DFT results

When a neutral B interstitial in CoAl11 in P-3m1 (48-atom cell, Co-rich) is calculated with PBEsol, the E_form is 1.02 eV.
We ran SevenNet-l3i5 (machine-learned potential) on cubic NiCo3Ir4Zr4Hf4 in P-43m, #215 (remark: not the ground state) and found that its formation energy from the elements is -0.64 eV/atom.
We ran r2SCAN+D3(BJ) on a (001)-oriented orthorhombic RhTaSi surface in Pnma, #62 (10.9 Å film) and found that its N(E) within ~0.2 eV of E_F is 0.578 states/eV per atom.
We ran HSE06 on the (001) surface of YScSi in I4/mmm (7.6 Å film) and found that its calculated energy gap is 0.00 eV.
When tetragonal Ti5Sb3 in I4/mcm, #140 is calculated with r2SCAN+rVV10, the cell volume per atom is 18.5 A^3/atom. Experimentally, Ti5Sb3 (Pnma) has a volume of 19.00 Å³/atom (diffraction).
We ran PBEsol on monoclinic NiSiO3 in C2/c, #15 and found that its formation energy from the elements is -1.90 eV/atom.
When a neutral Hg-on-Na antisite in Na2HgBr4 in Cmmm (28-atom cell) is calculated with evGW0@r2SCAN, the calculated E_gap (HOMO-LUMO) is 1.603 eV.
We ran PBEsol on a neutral V_Au center (site 3 of 3) in orthorhombic CuAu5Ca6 in Cmmm, #65 (36-atom cell) and found that its N(E) within ~0.4 eV of E_F is 0.632 states/eV per atom.
When hexagonal Ni5Ge3 in P6_3/mcm, #193 is calculated with r²SCAN, the lattice parameter a is 6.850 Å and the cell parameter along the c axis is 4.833 Å.
When a Li_Zn center in hexagonal GaZnMg in P-6m2, #187 (1 in 12) is calculated with r²SCAN (remark: doubtful: the cell's symmetry or starting geometry may have kept it from a lower structure), the energy of substitution is -0.36 eV.
We ran HSE06 on a (11-20)-oriented hexagonal CuPdSr2As2 surface in P-6m2, #187 (8.4 Å film) and found that its electron work function is 3.79 eV.
When a neutral Ag_Zn center in rhombohedral AlZnAg2Sc4 in R-3m, #166 (32-atom cell) is calculated with SCAN+rVV10, the N(E) within ~0.4 eV of E_F is 0.745 states/eV per atom.
We ran MS-B86bl on monoclinic ordered AgPtAl0.5Ga0.5 in Pm, #6 (remark: doubtful: it includes the strain energy of another functional's geometry) and found that its mixing energy relative to Ag4AlGa and Pt4AlGa in the Pmc21 structure is -65.49 meV atom⁻¹.
When orthorhombic ordered Mg0.25Cd0.625Hg0.125S in Fmm2, #42 is calculated with PET-MAD-S 1.6 (machine-learned potential), the K_0 is 59 GPa.
When the (11-20) surface of InAuSb2 in P3m1 (4.3 Å film) is calculated with r²SCAN, the N(E) within ~0.2 eV of E_F is 0.725 states/eV per atom.
We ran PBEsol+DMFT on a Zr_Ti center (site 1 of 2) in rhombohedral MoTi4C5 in R-3m, #166 (25% Zr) and found that its maximum long-time d-shell magnetic moment in the paramagnetic phase is 0.091 Bohr magnetons and its largest unscreened (instantaneous) d-shell local moment is 1.729 Bohr magnetons.
We ran LDA on a (100)-oriented tetragonal WV2Si2 surface in P4/mbm, #127 (19.3 Å film) (remark: doubtful: it includes the strain energy of another functional's geometry) and found that its surface energy σ is 2.83 J/m².
We ran PBEsol on a neutral v_O center (site 4 of 4) in rhombohedral V2ZnO4 in R3m, #160 (28-atom cell, from the pure elements) (remark: doubtful: the cell isn't fully relaxed) and found that its E_form is 4.95 eV.
When a neutral Zn-on-Ga antisite in VZn2Ga in P4/mmm (32-atom cell) is calculated with HSE06, the N(E) within ~0.4 eV of E_F is 0.251 states/eV per atom.
When a Na_Sr center in tetragonal SnInMg2Sr in I4mm, #107 (1 in 9) is calculated with r2SCAN+SOC (remark: doubtful: it includes the strain energy of another functional's geometry), the energy of substitution is 1.43 eV.
When a (100) film of Zr3Ga3Al (about 10 Å thick (on the ordered crystal's own axes)) is calculated with HSE06, the N(E) within ~0.2 eV of E_F is 0.331 states/eV per atom.
We ran PBEsol on an atomically thin sheet of monoclinic NiC4N2H8O4 in C2/m, #12 (1 layer) and found that its magnetization M is 0.11 μB/atom.
When Pd substituting for Na in NaAlPb2O6 in R3 (1 in 4) is calculated with MACE-MPA-0 (machine-learned potential), the energy of substitution is 2.63 eV.
We ran LDA on a neutral V_Rh center (4-fold site) in tetragonal NiRh5S8 in I-4m2, #119 (28-atom cell) and found that its N(E) within ~0.4 eV of E_F is 0.675 states/eV per atom.